Simulation summary

formula & symmetry & case & method & remark & result & observed \\
\hline
demicheleite-(Br) (bismuth sulfobromide) & - & - & vdW-DF-cx & - & computed smallest direct band-gap energy E$_{g}$,dir 1.92 eV & BiSBr (Pnma): smallest direct gap 2.25 eV (nanostructure, optical absorption) \\
sulvanite Cu$_{3}$S$_{4}$V & - & - & r2SCANh & without LO-TO splitting & highest optical phonon frequency at Γ 461 1/cm & - \\
C15 Fe$_{2}$Lu & - & - & r2SCAN+D3 & - & E$_{form}$ -0.07 eV atom⁻¹ & - \\
K$_{3}$NaSe$_{8}$Sn$_{3}$ & P4/nbm & r2SCAN+rVV10 optimized structure & G₀W₀@r2SCAN, plus r2SCAN's shift by spin-orbit coupling & - & computed energy band gap 2.86 eV & K3NaSe8Sn3 (tetragonal): band gap 2.2 eV \\
Pd2ZrSn & Fm-3m & - & BEEF-vdW & - & E$_{form}$ -0.70 eV atom⁻¹ & - \\
CuCrO2 & R-3m & - & B3LYP & the highest polar mode's & TO phonon frequency at Γ 666 1/cm & - \\
niobium tin carbide MAX phase & P6$_{3}$/mmc & - & RPBE & - & cell volume per atom 16.3 A^3/atom & - \\
AgAsSe$_{2}$ & R$\bar{3}$m & - & BEEF-vdW & - & E$_{form}$ -0.05 eV atom⁻¹ & AgAsSe2 (phase not stated): formation enthalpy -54.4 kJ/mol, or -0.141 eV/atom (298 K, EMF) \\
cubic europium(II) fluoride & - & - & r2SCAN+rVV10 & the same as without the splitting, since it is a metal in r²SCAN+rVV10 & highest Γ-point phonon frequency including LO-TO splitting 295 1/cm & zone-centre LO phonon 347 cm⁻¹ (fluorite, 298 K) \\
GdAlO3 perovskite & Pnma & - & PBE0 & - & high-frequency dielectric constant 3.90 & - \\
brownmillerite-type Co$_{2}$O$_{5}$Sr$_{2}$ & Ima2 & - & PBE+U & - & Co spin moment 2.54 μ_B; O spin moment 0.24 μ_B & ordered moment 3.12 μB (for Co, give or take 0.13, the larger of two, on the octahedral site, at 10 K, by neutron diffraction, on a powder) \\
CeB$_{6}$ (cerium hexaboride) & Pm$\bar{3}$m & - & r2SCAN0 & - & magnetization M 0.15 μ_B/atom & - \\
Ag$_{2}$MoO$_{4}$ (silver molybdate) & Fd$\bar{3}$m & at the r²SCAN equilibrium geometry & HSE06 hybrid DFT & - & computed energy band gap 3.60 eV & optical gap 3.38 eV (the highest of five samples, the lowest being 3.30 eV, at an unstated temperature, by diffuse reflectance, on a powder) \\
chalcopyrite cadmium tin arsenide & I$\bar{4}$2d & - & optB86b-vdW & - & a 6.155 angstrom; c 12.070 angstrom & a = 6.093, c = 11.936 Å (chalcopyrite, 300 K) \\
CoGa$_{3}$ & P4$_{2}$/mnm & - & HSEsol & - & cell volume per atom 14.8 A^3/atom & volume 15.64 Å³/atom (diffraction) \\
EuO & Fm-3m & - & DFT (PBEsol) & - & bulk modulus B$_{0}$ 112 GPa & bulk modulus 92 GPa (single crystal, 78 K, adiabatic) \\